MnH₂O₂ [No. 164], using the MgH₂O₂ cell parameters
functional: r2SCAN+rVV10
remark: doubtful
reciprocal of the direction-averaged inverse hole effective mass: 1.529 m_0

ScTaO4 [P2/c], on the lattice of DyTaO4
functional: GGA-PBEsol
theoretical E<sub>gap</sub>: 3.62 eV

triclinic CrBr<sub>2</sub> [P-1], -0.5% biaxial strain in the (001) plane
functional: PBE+D3(BJ)
unit-cell parameter a: 3.550 Å
cell parameter along the b axis: 3.869 Å
c lattice constant: 6.219 Å
mass density: 4.601 g/cc
mean nearest-neighbour distance: 2.515 Å
shortest Cr–neighbor distance in the first coordination shell: 2.515 Å
experimental value: unstrained CrBr2 (monoclinic, C2/m): density 4.356 g/cm³ (directly observed density)

TaS<sub>2</sub>, 2D slab
functional: BLYP
electron work function: 4.83 eV

monoclinic Hf<sub>2</sub>PbSiO<sub>8</sub> [P2]
functional: HSE06@PBE
theoretical E<sub>gap</sub>: 3.59 eV

ordered W<sub>0.5</sub>Mo<sub>0.5</sub>S<sub>2</sub>, 2D slab, +0.75% biaxial strain in its plane
functional: Stillinger-Weber (force field)
remark: without LO-TO splitting
ω<sub>max</sub>(Γ): 498 1/cm

monoclinic NbTi<sub>2</sub>HfN<sub>4</sub> [P2/m]
functional: r²SCAN
density of states N(E) averaged over approximately E<sub>F</sub> ± 0.2 eV: 0.415 states/eV per atom

orthorhombic PbGe<sub>9</sub> [Imm2]
functional: GGA-PBEsol
mass density: 5.840 g/cc
mean nearest-neighbour distance: 2.486 Å
unit-cell parameter a: 4.094 Å
cell parameter along the b axis: 20.54 Å
c lattice constant: 5.822 Å
average of the 4 shortest interatomic distances from the Pb site: 2.679 Å

hexagonal VBC [P-6m2]
functional: PET-OMat-S (machine-learned potential)
modulus of rigidity (Hill average): 93.22 GPa
Young's modulus E in the Hill approximation: 251.2 GPa
elastic stiffness coefficient c<sub>11</sub>: 624.2 GPa
elastic stiffness coefficient c<sub>12</sub>: 194.3 GPa
elastic stiffness coefficient c<sub>13</sub>: 188.2 GPa
elastic stiffness coefficient c<sub>33</sub>: 278.7 GPa

Cr4ZrMo3N8 [Cm], -1.2% uniaxial strain along [010]
functional: PET-OMat-S (machine-learned potential)
mean atomic volume: 9.4 Å3/atom

trigonal PbSiCSn [P3m1]
functional: GGA-PBE
remark: doubtful
Fermi-surface average of v<sub>F</sub>: 7.310 10⁵ m/s

hexagonal PtFe [P-6m2], at 8 GPa
functional: DFT-LDA
net spin moment: 1.47 Bohr magnetons per atom
experimental value: PtFe (P4/mmm) at ambient pressure: saturation moment per atom 1.7 μB (magnetization)

HfTi3N4 [P4/mmm], +1% biaxial strain in the (001) plane
functional: GGA-PBE
(001) out-of-plane strain: -0.400 %

BiTeCl [P63mc]
functional: PBE+D3(BJ)
mean atomic volume: 32.4 Å3/atom

tetragonal SnTiBa<sub>2</sub>O<sub>6</sub> [P4/mmm], +1.5% biaxial strain in the (001) plane, other dimensions held
functional: GGA-PBE
mean nearest-neighbour distance: 2.217 Å
shortest Sn–neighbor distance in the first coordination shell: 2.063 Å
maximum first-shell bond length around tin: 2.141 Å

rhombohedral ZnGaInO<sub>4</sub> [R3m], +1.5% biaxial strain in the (0001) plane
functional: GGA-PBE
strain energy E<sub>s</sub>: 3.996 meV atom⁻¹
average in-plane stress (tensile positive): 3.433 GPa

monoclinic Al<sub>2</sub>B<sub>3</sub>N<sub>5</sub> [C2]
functional: GW (G0W0 from PBE)
theoretical E<sub>gap</sub>: 4.75 eV

trigonal W<sub>2</sub>TaCN<sub>2</sub> [P3m1], at 2 GPa
functional: DFT-LDA
theoretical E<sub>gap</sub>: 0.00 eV

orthorhombic ZrAl<sub>2</sub>SrO<sub>6</sub> [Imm2]
functional: GGA-PBE
remark: doubtful
reciprocal of the direction-averaged inverse hole effective mass: 1.287 m_0

FeNbS2Se2 [P-6m2]
functional: HSE
theoretical E<sub>gap</sub>: 0.00 eV

orthorhombic ScGdO<sub>3</sub> [Pnma], +1.5% uniaxial strain along [100]
functional: GGA-PBE
reciprocal of the direction-averaged inverse hole effective mass: 1.016 m_0
highest spin moment of any atom: 6.776 μB
strain energy E<sub>s</sub>: 1.923 meV atom⁻¹
uniaxial normal stress (compression negative): 3.425 GPa

monoclinic Bi<sub>2</sub>Sn<sub>2</sub>Ni<sub>3</sub> [Cm]
functional: PET-OMat-S (machine-learned potential)
mean atomic volume: 19.7 Å3/atom

monoclinic Ga<sub>2</sub>BAs<sub>2</sub>Sb [Cm]
functional: GGA-PBE
average of the 4 shortest interatomic distances from the B site: 2.229 Å

wurtzite GaN [P6<sub>3</sub>mc]
functional: GGA-PBE
lowest optical phonon frequency at Γ (imaginary shown as negative): 136.3 1/cm
mean high-frequency relative permittivity: 6.061
polarization-averaged long-wavelength refractive index: 2.462
experimental value: electronic permittivity 5.35 (hexagonal, 298 K), refractive index 2.4 (wurtzite, at 555 nm, 300 K)

tetragonal ordered CsSn<sub>0.5</sub>Ge<sub>0.5</sub>Cl<sub>3</sub> [P4/m]
functional: GGA-PBEsol
average electron effective mass: 0.14 m_0

trigonal ordered In<sub>0.5</sub>Sc<sub>0.25</sub>Al<sub>0.25</sub>N [P3m1]
functional: GW (G0W0 from PBE)
theoretical minimum direct energy gap: 1.507 eV

hexagonal CdTe [P6<sub>3</sub>mc]
functional: PBEsol+D3(BJ)
theoretical minimum direct energy gap: 0.907 eV
experimental value: CdTe (P63mc): band gap 1.47 eV (film, UV-Vis absorption)

tetragonal WSnCs<sub>4</sub>Cl<sub>12</sub> [P4/mmm]
functional: GGA-PBE
mean atomic volume: 33.5 Å3/atom

wurtzite ZnO
functional: PBE+D3(BJ)
mean atomic volume: 12.1 Å3/atom
experimental value: volume 11.90 Å³/atom (298 K, diffraction)

hexagonal Cu<sub>2</sub>InSb [P-6m2]
functional: GGA-PBE
density of states N(E) averaged over approximately E<sub>F</sub> ± 0.2 eV: 0.321 states/eV per atom
Fermi-surface average of v<sub>F</sub>: 9.726 10⁵ m/s
orientationally averaged unscreened plasma frequency: 6.884 eV
in-plane Drude plasma frequency: 7.328 eV
free-carrier plasma energy in the c direction: 5.896 eV
ρ × λ (directional average): 11.05 10⁻¹⁶ Ω m²

ZnCuO2 [P4mm], on the lattice of ZnSnO2
functional: rev-vdW-DF2
Fermi-surface average of v<sub>F</sub>: 4.932 10⁵ m/s

alpha-Si<sub>3</sub>N<sub>4</sub>, +2.4% uniaxial strain along [11-20], other dimensions held
functional: GFN1-xTB (tight binding)
average electron effective mass: 0.83 m_0
experimental value: Si3N4 (amorphous): electron mass 0.5 m_e (film, approximate value)